r2SCAN gives tetragonal ordered Sn0.25Ge0.5Si0.25 [I-42d, no. 122] a theoretical band-gap energy of 0.67 eV. r2SCAN gives orthorhombic TaFeGe [Pnma, no. 62] a volumetric mass density of 11.79 g cm⁻³, a decomposition energy (negative if stable) of -19 meV/atom, an energy of cohesion of 5.78 eV per atom and a N(EF) of 0.44 per eV per atom. r2SCANh predicts that triclinic Ti15VO24 [P1, no. 1] has an enthalpy of formation of -3.19 eV per atom. r2SCAN predicts that hexagonal ZrRhSn [P-62c, no. 190] has a bulk modulus B0 of 155 GPa. r2SCAN predicts that Sr2AlNbO6 [Fm-3m] has a bulk modulus B0 of 185 GPa. HSE06 predicts that β-CrPO4 [Cmcm] has a volume of 10.3 Å³ per atom. In the lab, CrPO4 (Imma) shows a volume of 11.74 Å³/atom (diffraction). BEEF-vdW gives tetragonal Ca2As [I4/mmm, no. 139] (compare: mixture) a BEEF-vdW formation energy of -0.958 eV per atom, a σ(ΔEf) over the BEEF-vdW ensemble of 0.175 eV per atom, an uncertainty in the energy above the competing-phase mixture of 20 meV/atom and an ensemble fraction with E < E(competing-phase mixture) of 3 %. a Pourbaix diagram (r2SCAN, with tabulated energies of ions and oxides) predicts that orthorhombic MgVO3 [Cmcm, no. 63] (pH: 7) has a ΔG_pbx (pH 7, 1.23 V) of 0.28 eV per atom, a mole fraction of constituent elements other than O and H leached or evolved as gas at 1.23 V, pH 7 of 100 % and a V(O-containing solid products)/V(parent) at pH 7, E = 1.23 V of 0.0.